How well do first-principles methods describe β-GeTe?

Lattice constant a: lab: 6.01 Å (rocksalt) | calculated: HSE 5.954 Å; GGA-PBEsol 5.902 Å; B3LYP 6.135 Å; PBE+D3 5.924 Å; rev-vdW-DF2 5.985 Å; PBE0 5.958 Å; revPBE+D3 5.881 Å; HSEsol 5.894 Å; GGA-PBE 6.011 Å; r²SCAN+D4 5.949 Å; DFT-LDA 5.863 Å; r²SCAN 5.974 Å; HSE06+D3 5.859 Å; r²SCAN+D3 5.938 Å
Density: lab: 5.97 g/cm³ (NaCl type, solid at the melting point); 6.14 g/cm³ (halite) | calculated: GGA-PBE 6.124 g/cm³; rVV10 5.878 g/cm³; vdW-DF3-opt2 6.24 g/cm³; rev-vdW-DF2 6.16 g/cm³; r²SCAN 6.232 g/cm³; optB86b-vdW 6.25 g/cm³; r²SCANh 6.27 g/cm³; HSEsol 6.49 g/cm³; r²SCAN+rVV10 6.33 g/cm³; HSE 6.3 g/cm³; GGA-PBEsol 6.469 g/cm³; r²SCAN+D4 6.32 g/cm³
Volume: lab: 27.16 Å³/atom (diffraction); 26.81 Å³/atom (diffraction); 27.27 Å³/atom (diffraction) | calculated: MS2 25.37 Å³/atom; LDA+SOC 25.44 Å³/atom; optB88-vdW 28.28 Å³/atom; rSCAN 26.57 Å³/atom; PW91 27.19 Å³/atom; r²SCAN 26.64 Å³/atom; HSE 26.39 Å³/atom; GGA-PBEsol 25.72 Å³/atom; DFT-LDA 25.32 Å³/atom; GGA-PBE 27.18 Å³/atom; PBE0 26.44 Å³/atom; HSE06+D3 25.14 Å³/atom; HSEsol 25.6 Å³/atom; rev-vdW-DF2 26.86 Å³/atom